Simulation summary

- AgAlF5 (C2/c), (20-1) surface: r²SCAN (remark: may be polar) γ_surf 0.64 J/m^2
- tetragonal LiCoMnO4 (P4_122): r2SCAN+U (remark: the magnetic order is undecided) magnetization M 0.43 μ_B/atom
- orthorhombic VAl (Cmmm): r²SCAN E_f -0.31 eV atom⁻¹
- Cr2O3 (R32): HSE computed minimum direct band gap 3.92 eV, crystal density 5.26 g cm⁻³, energy relative to competing phases 36 meV per atom; vs experiment: Cr2O3 (Fe2O3 type, R-3c): density 5.215 g/cm³; Cr2O3 (corundum, R-3c): smallest direct gap 3.2 eV (film, 300 K, UV-Vis-IR absorption)
- Ti2Cr2AlC3 MAX phase: r²SCAN magnetization M 0.00 μ_B/atom
- orthorhombic Cr4S5 (Cmcm): r²SCAN E_f -0.94 eV atom⁻¹
- tetragonal NbVO5 (I-4): r²SCAN crystal density 3.71 g cm⁻³, energy relative to competing phases 42 meV per atom, E_coh per atom 6.29 eV atom⁻¹
- hexagonal VPdAs (P-62m): DFT-LDA maximum local magnetic moment 1.21 μB, magnetization 0.00 T, unsigned degree of spin polarisation at EF 0.00 %, magnetic energy difference ΔE = E_other − EFM (lowest-energy other order) -15 meV per magnetic atom
- cubic CdCr2Te4 (Fd-3m): r2SCAN+rVV10 E_f -0.47 eV atom⁻¹
- monoclinic MoCo3Ni3 (P2_1/m): r²SCAN (remark: the magnetic order is undecided) magnetization M 0.85 μ_B/atom
- monoclinic Fe3CoAs4 (Pm): r²SCAN crystal density 7.87 g cm⁻³, energy relative to competing phases 61 meV per atom, E_coh per atom 3.89 eV atom⁻¹, Fermi-level density of states 0.34 per eV per atom
- LaTi7O12 (P1): r2SCAN+U crystal density 5.02 g cm⁻³
- TiP2S6 (Fdd2): HSE computed minimum direct band gap 2.41 eV
- triclinic SrLa2CoO6 (P-1): r2SCAN+U maximum local magnetic moment 2.73 μB, magnetization 0.00 T, magnetic energy difference ΔE = E_other − EFM (lowest-energy other order) -194 meV per magnetic atom
- NaCoTaO4 (P1): r2SCAN+U cell volume per atom 11.3 Å³ per atom
- Zn3GaN3 (Pnma): r²SCAN E_f -0.17 eV atom⁻¹
- tetragonal Ni4Pd5Cu (P4/mmm), double counting: fixed, bands: pbesol, kelvin: 600: PBEsol+DMFT at 600 K with a fixed double counting minimum of the magnetic-ion character at the VBM and at the CBM (DMFT, 0 if gapless or if the gap is set by a wide band) 0.00 %
- monoclinic FeSi (iron monosilicide) (C2/m), (401) surface: r²SCAN work function φ 4.20 eV
- orthorhombic CuGa2O4 (copper(II) gallate) (Imma): r2SCAN+U computed band gap 1.00 eV; vs experiment: CuGa2O4 (amorphous): optical gap 3.59 eV (film, as-deposited by RF sputtering, not crystallized, Tauc plot)
- spinel MnSc2Se4: r2SCAN+rVV10 maximum local magnetic moment 4.28 μB, magnetization 0.00 T, magnetic energy difference ΔE = E_other − EFM (lowest-energy other order) -5.7 meV per magnetic atom; vs experiment: ordered moment 3.57 μB (for Mn, 1.25 K, neutron powder diffraction), saturation moment per atom 0.6786 μB (single crystal, in a saturating field, 0.5 K, pulsed-field magnetization to 23 T)
- HfCO4 (P1): r2SCAN+rVV10 crystal density 5.46 g cm⁻³, energy relative to competing phases 48 meV per atom, E_coh per atom 6.87 eV atom⁻¹
- Zn2TeSe (I-42d): r2SCAN+rVV10 cell volume per atom 25.1 Å³ per atom
- tetragonal Sc2Fe3Si3 (P4/nmm), compare: mixture: LDA against the same mixture relaxed again formation energy with respect to competing phases (LDA) 54 meV per atom
- trigonal Ag3Sn5Bi2 (P3m1): r2SCAN+rVV10 E_f 0.03 eV atom⁻¹
- Tl4TiO4 (P21/c): r²SCAN E_f -1.60 eV atom⁻¹
- cubic FeNi2Bi (Fm-3m): r2SCAN+rVV10 E_f 0.28 eV atom⁻¹
- monoclinic Sn2SiO6 (P2_1): r2SCAN+rVV10 E_f -2.27 eV atom⁻¹
- cubic TiMnFeAl (F-43m): r²SCAN cell volume per atom 13.8 Å³ per atom
- Mo2FeB2 (P4/mbm): r²SCAN shear modulus μ 188 GPa, elastic modulus (E) 463 GPa
- rutile tin(IV) oxide: HSE E_f -1.69 eV atom⁻¹; vs experiment: formation enthalpy -581 kJ/mol, or -2.01 eV/atom (cassiterite, 298 K)
- Zn3Be3Se4S2 (P1): r²SCAN cell volume per atom 18.8 Å³ per atom
- monoclinic GdNbSiN4 (Cc): r2SCAN+rVV10 crystal density 5.46 g cm⁻³, energy relative to competing phases 97 meV per atom, E_coh per atom 6.41 eV atom⁻¹